DFT results

Calculations on LuMgScSe4 (Imma) (gap: G0W0, wavelength: 450, thickness: 500) with G0W0 from r2SCAN yield a calculated E_g (G0W0, target gap for shifting the spectrum) of 2.91 eV.

Calculations on O6 Sc1 Sr2 Ta1 (Fm-3m) with DFT-HSE06 yield a calculated energy gap of 4.78 eV.

Calculations on Ac3 Fe2 Mo2 O13 (I4/mmm) with r2SCAN+U yield a magnetization M of 0.05 μ_B/atom.

Calculations on Na2Co(SeO4)2·2H2O (P-1) with r2SCAN+U yield a current spin polarization along the optimal direction of 0.0 %, a largest altermagnetic splitting between spin-up and spin-down bands of 0.00 eV and an average altermagnetic spin splitting of 0.000 eV.

Calculations on technetium tetrabromide (P2/c) with r2SCAN+rVV10 yield a ΔE_f of -0.57 eV per atom.

With DFT-HSE06, we obtain for scheelite-type hafnium germanate a volume of 10.3 A^3/atom. When HfGeO4 (I41/a) is measured, the volume is 10.34 Å³/atom (diffraction).

Calculations on Cs1 F4 K3 (I4_132) with DFT-HSE06 yield a volume of 21.6 A^3/atom.

Calculations on Be3 Mg1 Se6 Zn2 (C222) with r2SCANh yield a ΔE_f of -1.01 eV per atom.

Calculations on NaAg3Te (P-3) with r2SCAN+rVV10 yield a ΔE_f of -0.27 eV per atom.

With DFT-HSE06, we obtain for Ag2Ta4O11 (C2) a calculated energy gap of 3.78 eV. In the lab, Ag2Ta4O11 (R-3c) shows a band gap of 3.9 eV (powder).

Calculations on H5 N1 Sr2 (Imm2) with DFT-r2SCAN yield a volume of 18.5 A^3/atom.

With DFT-r2SCAN, we obtain for N5 Sc1 Ta4 (R-3m) a mass per unit volume of 13.11 g/cm3, an energy relative to competing phases of 76 meV/atom, an E_coh of 7.47 eV per atom and a density of states at the Fermi level of 0.10 per eV per atom.

With r2SCAN+rVV10, we obtain for Br2 Ca2 Cu3 O4 (I4/mmm) a site magnetic moment (max.) of 0.66 μ_B.

With r2SCAN+rVV10, we obtain for Al1 Na1 Ni2 O6 (P-31m) a mass per unit volume of 3.86 g/cm3, an energy relative to competing phases of 32 meV/atom and an E_coh of 4.91 eV per atom.

Calculations on potassium hexafluorocobaltate(III) (P2_1/c) with r2SCAN+U yield a mass per unit volume of 2.97 g/cm3 and an energy relative to competing phases of -10 meV/atom. In the lab, K3CoF6 (cubic, Fm-3m) shows a density of 3.11 g/cm³.

Calculations on Ca1 Ni8 Sn4 Sr1 (I422) with DFT-r2SCAN yield a magnetization M of 0.00 μ_B/atom.

Calculations on Al1 O4 Ru1 (I4_1md) (transition: Néel) with r2SCAN fit to orders, mean field yield a mean-field Néel temperature T_N from energy mapping of 449 K.

With DFT-r2SCAN, we obtain for aluminum orthoborate (C2/c) a calculated E_g (direct) of 7.72 eV.

Calculations on Ge6 Mn6 Nd1 (P6/mmm) with DFT-r2SCAN yield a volume of 14.9 A^3/atom.

Calculations on FeHfF6 (P-1) with r2SCAN+U (remark: the magnetic order is undecided) yield a magnetization M of 0.50 μ_B/atom.

Calculations on S10 Ti9 (P-6m2) with DFT-PBE yield a mass per unit volume of 4.10 g/cm3, an energy relative to competing phases of 45 meV/atom, an E_coh of 5.56 eV per atom and a density of states at the Fermi level of 0.51 per eV per atom.

Calculations on Tl2TiCl5 (Cmmm) with DFT-r2SCAN yield a magnetization M of 0.12 μ_B/atom.

With r2SCAN+rVV10, we obtain for Ti6Os2Zn (Fmmm) a magnetization M of 0.00 μ_B/atom.

Calculations on Cs2PuCl6 (P-3m1) with r2SCAN+rVV10 yield a calculated E_g (direct) of 1.21 eV.

With constrained RPA (on r2SCAN's bands without spin), we obtain for Br6 Cs2 V1 (I4/mmm) (bands: r2scan) an on-site Coulomb repulsion U in the frontier d bands from constrained RPA of 3.3 eV, a cRPA Hund's coupling J for the frontier d bands of 0.40 eV, a U/W (cRPA, frontier d bands) of 10.24 and an ion-to-ion electron-transfer cost over the orbitals' spread due to hopping of 7.63.

With DFT-PBE, we obtain for B2 Ir2 Pb1 (Fddd) a ΔE_f of -0.09 eV per atom.

With DFT-r2SCAN, we obtain for Al1 B2 Bi1 O6 (R-3) a volume of 10.2 A^3/atom.

With r2SCAN+U, we obtain for Fe8 O16 Si3 (P1) a mass per unit volume of 4.50 g/cm3 and an energy relative to competing phases of 63 meV/atom.

With DFT-PBE, we obtain for Ba2 Mn2 O1 Sb2 (P6_3/mmc) a site magnetic moment (max.) of 3.41 μ_B, a volume magnetization μ_0M of 0.00 T and a FM stabilisation energy against the most favourable competing order of -182 meV per magnetic atom.

Calculations on Y4ScNi2BiF (I4/mcm) with DFT-r2SCAN yield a ΔE_f of -1.08 eV per atom.

With r2SCAN+U, we obtain for Cu2 Na5 Ni3 O10 (P-1) (remark: the magnetic order is undecided) a site magnetic moment (max.) of 1.00 μ_B, a volume magnetization μ_0M of 0.00 T and a FM stabilisation energy against the most favourable competing order of -1 meV per magnetic atom.

With r2SCAN+rVV10, we obtain for Ag2 Br3 Rb1 (Cmc2_1) a ΔE_f of -0.92 eV per atom.